{"formula": "Al2GaYN4", "sg": "Pm, monoclinic", "xc": "HSEsol", "calculated band gap [eV]": 3.3}
{"formula": "Al4PAs2Sb", "sg": "Pmm2", "case": "+2.4% uniaxial strain along [100]", "xc": "GW (G₀W₀@PBE)", "calculated direct gap Eg,dir [eV]": 1.503}
{"formula": "Sn2CO2", "case": "sheet, strained +1.5% along both in-plane axes", "xc": "DFT (PBEsol)", "remark": "without LO-TO splitting", "maximum zone-center phonon frequency (no LO-TO splitting) [1/cm]": 662}
{"formula": "In2CO", "sg": "P3m1, trigonal", "xc": "SevenNet-l3i5 (machine-learned potential)", "Hill-averaged shear modulus GH [GPa]": 37.04, "modulus of elasticity (Hill average) [GPa]": 98.28, "stiffness matrix element C11 [GPa]": 172.7, "stiffness matrix element C12 [GPa]": 87.30, "stiffness matrix element C13 [GPa]": 73.84, "stiffness matrix element C33 [GPa]": 92.67}
{"formula": "MnAs2O6", "sg": "P-31m, trigonal", "case": "-1.6% [11-20] uniaxial strain", "xc": "SevenNet-0 (machine-learned potential)", "strain-induced change in total energy [meV atom⁻¹]": 1.906, "stress along the uniaxial loading direction (positive for tension) [GPa]": -3.491}
{"formula": "Ti2CN", "sg": "P4/mmm", "case": "+1.5% biaxial strain in the (100) plane", "xc": "WC", "density of states N(E) averaged over approximately EF ± 0.2 eV [states/eV per atom]": 0.328, "Fermi velocity averaged over the Fermi surface [10⁵ m/s]": 5.820}
{"formula": "ordered NbMoS3.5Se0.5", "sg": "P3m1, trigonal", "xc": "PBE+D3(BJ)", "mass density [g/cc]": 5.183, "average nearest-neighbor distance [Å]": 2.442, "lattice parameter a [Å]": 3.240, "unit-cell edge length c [Å]": 24.00, "⟨d⟩ from the Nb site to its 6 NNs [Å]": 2.452}
{"formula": "cinnabar-type mercury(II) selenide", "sg": "P3121, trigonal", "case": "ε_biax = +4.5% in the (10-10) plane, all other strains zero", "xc": "HSE06@PBE", "calculated direct gap Eg,dir [eV]": 1.472, "lab value": "unstrained HgSe (F-43m): band gap 0.0 eV (zero-gap material)"}
{"formula": "2H-germanium carbide", "xc": "DFT (PBE)", "formation energy per atom [eV per atom]": 0.4}
{"formula": "GeS", "sg": "R3m", "xc": "DFT-LDA", "calculated direct gap Eg,dir [eV]": 0.515, "lab value": "GeS (Pnma): smallest direct gap 1.7 eV (single crystal, 20 K, photoreflectance)"}
{"formula": "Ca3Mg3N4", "sg": "P2/m", "xc": "PET-OMat-S (machine-learned potential)", "Hill-averaged shear modulus GH [GPa]": 40.95, "modulus of elasticity (Hill average) [GPa]": 103.7, "ν (Hill average)": 0.266, "polycrystalline longitudinal sound velocity [km/s]": 7.086, "shear sound speed (polycrystalline) [km/s]": 4.002, "Debye characteristic temperature from elastic data [K]": 524.0}
{"formula": "AlNiCoTa", "sg": "P4mm, tetragonal", "xc": "PW91", "density of states N(E) averaged over approximately EF ± 0.2 eV [states/eV per atom]": 0.712, "Fermi velocity averaged over the Fermi surface [10⁵ m/s]": 3.325}